Calculated properties

Ti5MoN6 in I4/mmm by MACE-MPA-0 (machine-learned potential) → bulk modulus 218 GPa
CaO3Zr in R-3, rhombohedral by rigid-ion Morse (force field) → bulk modulus 142 GPa; vs observed: CaO3Zr (Pnma): bulk modulus = 154 GPa (high-pressure diffraction)
Co4Cu in I4/m, tetragonal by MEAM (force field) → bulk modulus 168 GPa
MgZrRhZn in F-43m by MACE-MPA-0 (machine-learned potential) → bulk modulus 104 GPa
Co4Ni5Pt in Amm2, orthorhombic by r²SCAN → bulk modulus 223 GPa
SbSeTe in C2/m, monoclinic by GGA-PBEsol → bulk modulus 22 GPa
AgCs4CuNb2S8 in F222, orthorhombic by PET-OMat-S (machine-learned potential) → bulk modulus 15 GPa
Co6NiRh4Ru in P-1, triclinic by GGA-PBEsol → bulk modulus 248 GPa
Ga2MnPd3 in P4/mmm, tetragonal by GGA-PBEsol → bulk modulus 159 GPa
AuHf2NZr in P4/mmm, tetragonal by PET-OMat-S (machine-learned potential) → bulk modulus 168 GPa
Hf2CuGa in Fm-3m by GGA-PBEsol → bulk modulus 138 GPa
O6PdSr2Te in C2/m, monoclinic by GGA-PBEsol → bulk modulus 118 GPa
ordered Zn0.5Cd0.5As2 in F222, orthorhombic by GGA-PBEsol → bulk modulus 50 GPa
InLa3Sn3 in C2/m, monoclinic by GGA-PBEsol → bulk modulus 61 GPa
Na2ScSe4Y in P2/m, monoclinic by GGA-PBEsol → bulk modulus 44 GPa
AlInTe3 in Cmc21, orthorhombic by rVV10 → bulk modulus 28 GPa